Computed values

K$_{2}$Mg$_{2}$PAs [P4mm] / PBEsol / computed E$_{gap}$: 1.44 eV
fluorite-type PtSn$_{2}$, +2% equibiaxial strain in (111), other strain components zero / OFR2 / computed E$_{gap}$: 0.00 eV
Ba$_{3}$SrC$_{8}$ [C2], +5.4% shear, axes [100] and [010] / HSE06 / computed E$_{gap}$: 3.44 eV
Mg4HgSTe4 [R3m] / LDA / computed E$_{gap}$: 0.69 eV
InGa$_{3}$Al$_{4}$As$_{8}$ [R3m] / HISS / computed E$_{gap}$: 1.82 eV
Sc3IrGa2Al3 [P-62m] / HSE12s+SOC / computed E$_{gap}$: 0.00 eV
SrYCuSe$_{3}$ [Cmcm] / r2SCAN+rVV10 / computed E$_{gap}$: 1.32 eV
KAuP2 [Cm] / B3PW91 / computed E$_{gap}$: 1.18 eV
YPdAs [F-43m], on the lattice of YPdSb / PBEsol / computed E$_{gap}$: 0.00 eV
KBaSrLa$_{3}$Ca$_{6}$ [I4mm] / HSE06 / computed E$_{gap}$: 0.00 eV
CsRb$_{3}$Sr$_{2}$Ca$_{2}$As$_{4}$ [Fmm2], pressurized to 0.5 GPa / r2SCAN0 / computed E$_{gap}$: 2.67 eV
Lu$_{2}$SbO$_{2}$ [I4/mmm] / HSE06 / computed E$_{gap}$: 0.00 eV
Sb$_{2}$S$_{2}$Se [R$\bar{3}$m], pressurized to 1 GPa / PBEsol+D3(BJ) / computed E$_{gap}$: 0.39 eV [observed: Sb2S2Se (alloy, Pnma): band gap = 1.42 eV (film, optical transmission)]
cubic SrF2 [Fm-3m] / HSE06 / computed E$_{gap}$: 8.99 eV
Cd$_{2}$Zn$_{3}$S$_{2}$Se$_{3}$ [Imm2], -2.25% uniaxial strain parallel to [010] / DD-PBE0 / computed E$_{gap}$: 2.09 eV
GaB$_{2}$N$_{2}$P [I$\bar{4}$m2], pressurized to 6 GPa / LDA / computed E$_{gap}$: 0.87 eV
InAl2GaN2Sb2 [Pm] / r2SCAN+D3(BJ)+SOC / computed E$_{gap}$: 0.00 eV
Si$_{2}$CN$_{4}$ [Aea2], uniaxially strained by +2.4% along [100], zero transverse strain / optB88-vdW / computed E$_{gap}$: 4.44 eV
KNaCdSn [F$\bar{4}$3m] / r2SCAN+D3(BJ) / computed E$_{gap}$: 0.00 eV
CdIn$_{4}$P$_{4}$Se [R3m] / PBE0+SOC / computed E$_{gap}$: 1.81 eV
CsCaLaBr$_{6}$ [P312] / DSH / computed E$_{gap}$: 7.93 eV
LaPd$_{4}$In$_{2}$ [I4/mmm] / HSE06 / computed E$_{gap}$: 0.00 eV
WMnNiAl [F$\bar{4}$3m], +4.5% shear, axes [001] and [110] / HSE06 / computed E$_{gap}$: 0.00 eV
Ca$_{3}$SnF$_{2}$ [Cmcm], under biaxial strain of +0.8% in the (001) plane / r2SCAN / computed E$_{gap}$: 1.31 eV
Y2Ga2AlAs5 [R3m] / LC-ωPBE / computed E$_{gap}$: 5.67 eV
H6O2ICl [R3m], -3% biaxial strain in the (0001) plane / HSE06+D3 / computed E$_{gap}$: 5.55 eV
MnZnP$_{2}$O$_{7}$ [C2] / r2SCAN / computed E$_{gap}$: 2.96 eV
HfAu$_{2}$Zn [Fm$\bar{3}$m] / MS0 / computed E$_{gap}$: 0.00 eV
Sr$_{2}$ZnS$_{2}$F$_{2}$ [P$\bar{4}$m2] / GW (G0W0 from r2SCAN) / computed E$_{gap}$: 4.49 eV
K2PbHfTe4 [P2/m, #10] / rev-vdW-DF2 / computed E$_{gap}$: 0.38 eV
InGaTe$_{2}$ [P3m1], under biaxial strain of +1.2% in the (0001) plane / HSEsol / computed E$_{gap}$: 0.56 eV
MgHgSe$_{2}$ [P2$_{1}$/m] / HLE17 / computed E$_{gap}$: 0.92 eV